* Tl₂CdSnTe₄ (I-42m): HSEsol formation energy -0.4 eV per atom
* WSeS (Pnma): r2SCAN+rVV10 volume 20 Å³ per atom
* KH2SCl (Pmma): G0W0@r2SCAN calculated excess of the least direct gap over the band gap by G0W0, before the exciton 0.04 eV
* Ti₃Be₅ (P4/mmm): r²SCAN largest atomic moment 0.56 μB, magnetisation 0.08 T, size of the spin polarisation at Fermi level 5 %, lead of parallel spins over the best other order -6 meV per magnetic atom
* MoBeB (P-6m2): r²SCAN magnetic moment 0.0 μB per atom
* Cu₂GaAlTe₄ (I-4): HSE calculated band gap 1.6 eV; vs experiment: Cu2GaAlTe4 (alloy, I-42d): band gap 1.65 eV (film, optical absorption)
* Ir₂AsPS₂ (P2₁): r²SCAN formation energy -0.8 eV per atom
* Zr₆RuZn₂ (P-62m): r²SCAN density 7.11 g/cm³, energy above competing phases 56 meV/atom, cohesive energy 5.07 eV/atom, states at Fermi level 1.28 per eV per atom
* Hg₂AlCl₄ (P-1): r2SCAN+D4 volume 28 Å³ per atom
* K₂Sr(O₂)₂ (I-42d): r²SCAN formation energy -1.5 eV per atom
* MnGeF₈ (Imm2), element: Li: r2SCAN+U calculated band gap once filled with Li 3.02 eV
* HfTi₂Ni₉ (R-3m): GGA-PBE formation energy -0.5 eV per atom
* PbMnF₆ (R-3m): r2SCAN+U largest atomic moment 2.51 μB, magnetisation 0.00 T, lead of parallel spins over the best other order -1 meV per magnetic atom
* Li₄Co₃H₁₂ (Im-3m): HSE calculated band gap 0.0 eV
* Cs8S3 (Pm-3m): GGA-PBE formation energy -0.8 eV per atom
* Ti₇F₂₇ (C2): r2SCAN+U (remark: the magnetic order is undecided) largest atomic moment 0.71 μB, magnetisation 0.02 T, lead of parallel spins over the best other order 0.0 meV per magnetic atom
* (C₃H₆O)(Br₂) (C2/c): r2SCAN+D4 volume 13 Å³ per atom; vs experiment: volume 13.71 Å³/atom (110 K, diffraction)
* Ca₃Ir₃Ge₅ (R3m): r²SCAN magnetic moment 0.0 μB per atom
* K₂NaInBi₂ (Ibam), start: r²SCAN: G0W0@r2SCAN least direct gap by G0W0 from r2SCAN 0.84 eV, excess of the least direct gap over the band gap by G0W0 from r2SCAN 0.00 eV
* Sc5SnS4 (R-3m), no spin: GGA-PBE volume 19 Å³ per atom
* RbICl₄ (I4/mcm): GGA-PBE density 2.64 g/cm³, cohesive energy 2.20 eV/atom
* LiCoAlH₅ (P4/nmm): GGA-PBE density 2.87 g/cm³, energy above competing phases 38 meV/atom, cohesive energy 2.89 eV/atom, states at Fermi level 0.04 per eV per atom
* B2 PtAl: r²SCAN formation energy -1.0 eV per atom; vs experiment: PtAl (P213): formation enthalpy -47.95 kcal/mol (298 K)
* YZrRh₂ (Fm-3m): r²SCAN density 8.56 g/cm³, energy above competing phases 69 meV/atom, cohesive energy 5.98 eV/atom, states at Fermi level 0.76 per eV per atom
* Ca₂Pd₃Zn₁₄ (R-3m): r²SCAN calculated band gap 0.0 eV
* MnGa₂N₃ (Cmc2₁): r²SCAN largest atomic moment 3.26 μB, magnetisation 0.67 T, size of the spin polarisation at Fermi level 100 %, lead of parallel spins over the best other order 9 meV per magnetic atom
* MnFePd2 (P4/mmm): r²SCAN density 9.40 g/cm³, energy above competing phases 88 meV/atom, cohesive energy 4.28 eV/atom, states at Fermi level 0.76 per eV per atom
* Gd2Mg2CuAg3 (Pn-3m): GGA-PBE volume 21 Å³ per atom
* AgF₂ (P4₁2₁2): a study of an altermagnet's splitting in HSE06 (with r2SCAN's k-mesh correction) mean altermagnetic splitting in HSE06 0.081 eV
* Ta₇Ir₆B₇ (P-6): GGA-PBE magnetic moment 0.0 μB per atom
* LuOF (R-3m): the RPA on the volume (on PBE's orbitals) volume by the RPA 12.73 Å³ per atom
* kesterite Cu₂ZnSiS₄ (I-4): Slack's formula on r2SCAN's elastic constants lattice thermal conductivity at 300 K by Slack's formula 5.3 W/(m K)